DFT (PBEsol) gives InS (space group Cmcm, no. 63) a mean atomic volume of 21.9 A^3/atom. Experimentally, InS (Pnnm) has a volume of 23.29 Å³/atom (diffraction). DFT (PBEsol) predicts that NbZrSi₂Sb₂ (space group P4mm, no. 99) has a wavenumber of the lowest-lying optical phonon at the Brillouin zone centre (negative if imaginary) of 114.8 cm⁻¹. PET-OMAD-S+D3(BJ) (machine-learned potential) predicts that HgZn2SeTe2 (space group Imm2) has a wavenumber of the lowest-lying optical phonon at the Brillouin zone centre (negative if imaginary) of 27.52 cm⁻¹, a Tr(κ_L)/3 at 300 K of 1.889 W/(m K) and an average lattice thermal conductivity of the isotopically pure crystal at 300 K of 1.904 W/(m K). r²SCAN+rVV10 gives SnPdScMg (space group F4̄3m, no. 216) a density of states within about 0.2 eV of the Fermi energy of 0.376 states/eV per atom. r2SCAN meta-GGA gives PbNa₂I₄ (space group Cmmm, no. 65) (biaxially strained by -2.4% in the (001) plane) an E_strained − E_unstrained of 3.447 meV per atom and a mean in-plane stress (negative in compression) of -0.613 GPa. HSE06 hybrid DFT predicts that Al₃CuTi (space group I4mm, no. 107) (remark: without LO-TO splitting) has an ω_max(Γ) of 320 cm⁻¹. BLYP gives BaF₂ (space group P6̄2m, no. 189) a relative energy (fluorite-type polymorph taken as zero) of 58.55 meV per atom. SevenNet-l3i5 (machine-learned potential) gives In₂TlK₃I₆ (space group Cm, no. 8) a mean atomic volume of 45.7 A^3/atom. optB86b-vdW predicts that PdPtZrY (space group F4̄3m, no. 216) has a mean atomic volume of 19.6 A^3/atom. r²SCAN+D4 predicts that Cd2Zn3S2Te3 (space group R3m) has a hole eff. mass (directional harmonic avg.) of 0.297 mₑ. PET-MAD-S 1.6 (machine-learned potential) predicts that InCu₂ (space group Cmcm, no. 63) (8 GPa) (remark: without LO-TO splitting) has an ω_max(Γ) of 235 cm⁻¹. HSE06 hybrid DFT gives InGe₂ (space group C2/m, no. 12) (remark: doubtful) a mean atomic volume of 21.3 A^3/atom.